DFT results

At the DFT (PBEsol) level, NpBr3 (space group P63/m) (+2.4% biaxial strain in the (0001) plane, other dimensions held) shows a largest local magnetic moment (spin contribution) of 3.790 μ_B, an energy difference ΔE with respect to the unstrained lattice of 6.433 meV per atom and a mean in-plane stress (negative in compression) of 1.399 GPa. According to DFT (r2SCAN), Sc₆UO₁₂ (space group R3̄) (remark: doubtful) has a hole effective mass (harmonic mean over directions) of 2.190 mₑ. According to DFT (r2SCAN), Zn₄TeSSe₂ (space group Cm) has an atomic volume of 23.3 Å³/atom. At the OFR2 level, Ba₂CaSe₃ (space group P3̄m1) shows a formation energy per atom of -2.17 eV per atom. According to DFT (PBEsol), Ir₂PtNi (space group Cmcm) (remark: without LO-TO splitting) has a top zone-centre optical mode of 219 cm^-1. According to DFT (PBEsol), NbCuCo (space group P63/mmc) has a calculated bandgap energy of 0.00 eV. According to GAM, Ti₆SiGe₅ (space group C2) has a formation energy per atom of -0.58 eV per atom. At the r2SCAN+D3(BJ) level, C₇H₆Cl₄N₂O₂ (space group Cc) (at 8 GPa) (remark: doubtful) shows an average electron effective mass of 2.03 mₑ. At the DFT (r2SCAN) level, LT-TiPtGe (uniaxial strain ε = -0.75% along [110]) (remark: doubtful) shows an average electron effective mass of 0.56 mₑ. According to hybrid DFT (HSE06), SnY₄S₇ (space group P3̄m1) (cell parameters taken from SnBi₄S₇) has a calculated direct band gap of 2.162 eV. According to hybrid DFT (HSE06), La₂Ni₃ZnSb₄ (space group P4̄m2) (uniaxial strain ε = -0.5% along [110]) (remark: doubtful: the average over energy may be far from the value at the Fermi level itself, and can even change the other way) has an electronic density of states near the Fermi level (within about 0.2 eV) of 0.264 states/eV per atom. According to MACE-MPA-0 (machine-learned potential), Ba₄Zr₃Te₁₀ (space group I4/mmm) (remark: without LO-TO splitting) has a top zone-centre optical mode of 179 cm^-1. At the RPA@r2SCAN level, Nb₂Ru (space group I4/mmm) shows a formation energy per atom of -0.21 eV per atom. According to rVV10, Mo₄VSTe₉ (space group Cm) has a formation energy per atom of -0.24 eV per atom. As measured, C2H6Cl5TaTe (Cmc21) has a = 8.023, b = 11.998, c = 10.752 Å (100 K, diffraction, on the paper's own axes). According to r2SCAN+D3(BJ), C₂H₆Cl₅TaTe (space group Cmc2₁) (at 1 GPa) has a unit-cell edge length a of 7.936 Å, a lattice parameter b of 11.73 Å, a c-axis length of 10.51 Å, a theoretical density of 3.501 g cm⁻³, a mean NN distance of 1.649 Å and a minimum first-shell coordination distance d_min of H of 1.085 Å. At the DFT (r2SCAN) level, TaW3 (space group Immm) (-3% biaxial strain in the (100) plane) shows an electronic density of states near the Fermi level (within about 0.2 eV) of 0.367 states/eV per atom, a mean Fermi velocity ⟨vF⟩ of 8.100 10⁵ m/s, an energy difference ΔE with respect to the unstrained lattice of 52.72 meV per atom and a mean in-plane stress (negative in compression) of -17.41 GPa. At the WC level, HgCd₃Se₃Te (space group P3m1) (remark: doubtful: it includes the strain energy of another functional's geometry) shows a formation energy per atom of -0.43 eV per atom. According to hybrid DFT (HSE06), WSn4S8Se2 (space group P3m1) has an electronic density of states near the Fermi level (within about 0.4 eV) of 0.080 states/eV per atom. According to SevenNet-0 (machine-learned potential), Sr₄AuAg₃ (space group Pmm2) (remark: without LO-TO splitting) has a top zone-centre optical mode of 99 cm^-1. According to DFT (r2SCAN), AgSc₂CSn (space group P4/mmm) (cell parameters taken from MgSc₂CSn) has an electronic density of states near the Fermi level (within about 0.2 eV) of 0.372 states/eV per atom, a shear modulus (VRH average) of 57.13 GPa, a Hill-averaged Young's modulus of 144.4 GPa, an elastic stiffness c11 of 196.6 GPa, an elastic stiffness c12 of 48.96 GPa and an elastic stiffness c13 of 59.09 GPa. According to DFT (r2SCAN), Sr₂NbN₃ (space group C2/c) (biaxially strained by +1% in the (001) plane) (remark: doubtful) has an average electron effective mass of 1.12 mₑ. At the GFN1-xTB (tight binding) level, 1T-TiS2 (space group P-3m1) (+3% shear strain between [1-100] and [11-20]) shows an electronic density of states near the Fermi level (within about 0.2 eV) of 1.660 states/eV per atom, a mean Fermi velocity ⟨vF⟩ of 0.512 10⁵ m/s, an energy difference ΔE with respect to the unstrained lattice of 2.216 meV per atom and a shear stress σs of 1.349 GPa. According to DFT (PBEsol), ScTi₂BiO₆ (space group I4mm) has an atomic volume of 14.2 Å³/atom. According to rev-vdW-DF2, AuSi4P2 (space group C2/m) has an electronic density of states near the Fermi level (within about 0.2 eV) of 0.274 states/eV per atom. At the PET-OMAD-S (machine-learned potential) level, Sc₂NbB₆ (space group P6/mmm) (applied [112̄0]–[11̄00] shear of +1.8%) shows an energy difference ΔE with respect to the unstrained lattice of 2.290 meV per atom and a shear stress σs of 4.321 GPa. At the PET-OMat-S (machine-learned potential) level, Cu₂ZrTe₃ (space group Imm2) (remark: without LO-TO splitting) shows a top zone-centre optical mode of 219 cm^-1. According to DFT (r2SCAN), Rb₂MgIBr₃ (space group Immm) (at 1.5 GPa) has an atomic volume of 35.0 Å³/atom. According to DFT (PBEsol), cadmium zirconate (space group Pnma) has a formation energy per atom of -2.50 eV per atom. At the DFT (r2SCAN) level, Hf₄TeSe₃ (space group P1) shows an atomic volume of 20.3 Å³/atom. At the hybrid DFT (HSE06) level, Zr₂Ni₄GaSb (space group P3̄m1) (uniaxial strain ε = +2% along [11̄00]) shows a calculated bandgap energy of 0.00 eV. According to rev-vdW-DF2, Ge₄SiC₃ (space group Pmm2) (at 8 GPa) has an atomic volume of 14.5 Å³/atom. According to DFT-LDA, LiLuNiSi (space group F4̄3m) has a formation energy per atom of -0.63 eV per atom.